GGA-PBE gives NbWHfC3 in No. 156 a mean atomic volume of 11.3 Å^3/atom.

PET-OMat-S (machine-learned potential) gives InAlNSb in R3m (at 4 GPa) a mean atomic volume of 21.0 Å^3/atom.

GGA-PBEsol gives Ce2NAs in No. 156 a mean atomic volume of 25.0 Å^3/atom.

Experiment gives unstrained K2GeF6 (P-3m1) a volume of 14.13 Å³/atom (diffraction). GGA-PBEsol predicts that potassium hexafluorogermanate in No. 164 (uniaxially strained by -0.5% along [0001]) has a mean atomic volume of 14.1 Å^3/atom.

revPBE gives Sn2PtPd in No. 31 a mean atomic volume of 20.6 Å^3/atom.

WC predicts that TiHfSrBaO6 in No. 216 (-1.5% biaxial strain parallel to (001)) has a mean atomic volume of 12.9 Å^3/atom.

r²SCAN predicts that Al3In2Sb2As3 in No. 160 (pressurized to 2 GPa) has a mean atomic volume of 26.7 Å^3/atom.

Experiment gives LiTaO3 (R3c) a volume of 10.57 Å³/atom (293 K, diffraction). GGA-PBE gives ferroelectric lithium tantalate a mean atomic volume of 10.8 Å^3/atom.

When MoS2 (R3m) at ambient pressure is measured, the volume is 17.61 Å³/atom (diffraction). MACE-MPA-0+D3(BJ) (machine-learned potential) gives 3R-molybdenum disulfide (pressurized to 0.5 GPa) a mean atomic volume of 17.4 Å^3/atom.

LAK predicts that half-Heusler TiCoSb in F-43m (+1.2% uniaxial strain along [110]) has a mean atomic volume of 17.4 Å^3/atom.

LDA predicts that GaAl3Sb4 in I-42m has a mean atomic volume of 28.6 Å^3/atom.

GGA-PBE predicts that ordered Ge0.7Si0.3 in No. 160 has a mean atomic volume of 22.8 Å^3/atom.